Simulation summary

Compound & Symmetry & System & Method & Remark & Result & lab value \\
\hline
2H-zinc(II) sulfide & - & +2.4% shear strain between [1-100] and [11-20] & r2SCAN & - & hole effective mass m$_{h}$* harmonically averaged over directions 0.509 m_0; energy relative to the unstrained structure 1.149 meV/atom; shear component of the stress tensor 0.812 GPa & unstrained ZnS (P63mc): hole mass 1.4 m_e (along c, top) \\
monoclinic aluminum trichloride & P2$_{1}$/c & at 8 GPa & LDA & - & hole effective mass m$_{h}$* harmonically averaged over directions 1.185 m_0 & - \\
tetragonal BaLuTe$_{2}$H & P4/mmm & - & r2SCAN & - & hole effective mass m$_{h}$* harmonically averaged over directions 0.386 m_0; G$_{VRH}$ 27.06 GPa; Young's modulus (Voigt–Reuss–Hill average) 67.25 GPa; elastic tensor component C$_{11}$ 110.8 GPa; elastic tensor component C$_{12}$ 25.31 GPa & - \\
monoclinic ZnBr$_{3}$ & C2 & - & PBEsol & - & hole effective mass m$_{h}$* harmonically averaged over directions 1.812 m_0; G$_{VRH}$ 4.24 GPa; Young's modulus (Voigt–Reuss–Hill average) 10.20 GPa; ν$_{VRH}$ 0.202; longitudinal acoustic velocity (polycrystalline average) 1.702 km/s & - \\
monoclinic Si$_{2}$H$_{8}$N$_{2}$ & P2$_{1}$/c & - & rVV10 & doubtful & hole effective mass m$_{h}$* harmonically averaged over directions 2.791 m_0 & - \\
monoclinic Ga$_{2}$Al$_{2}$NP$_{3}$ & Cm & +2% biaxial strain in the (100) plane, other dimensions held & TPSS & - & hole effective mass m$_{h}$* harmonically averaged over directions 0.266 m_0 & - \\
cubic beryllium telluride & F-43m & +1.2% uniaxial strain along [110] & LDA & - & hole effective mass m$_{h}$* harmonically averaged over directions 0.278 m_0; energy relative to the unstrained structure 0.955 meV/atom; longitudinal stress in uniaxial tension (+) or compression (−) 1.275 GPa & - \\
orthorhombic zinc diphosphide & Pna2$_{1}$ & - & HLE17 & doubtful & hole effective mass m$_{h}$* harmonically averaged over directions 0.710 m_0 & ZnP2 (P21/c): hole mass 4.27 m_e (along a, exciton reflectivity and transmission spectra) \\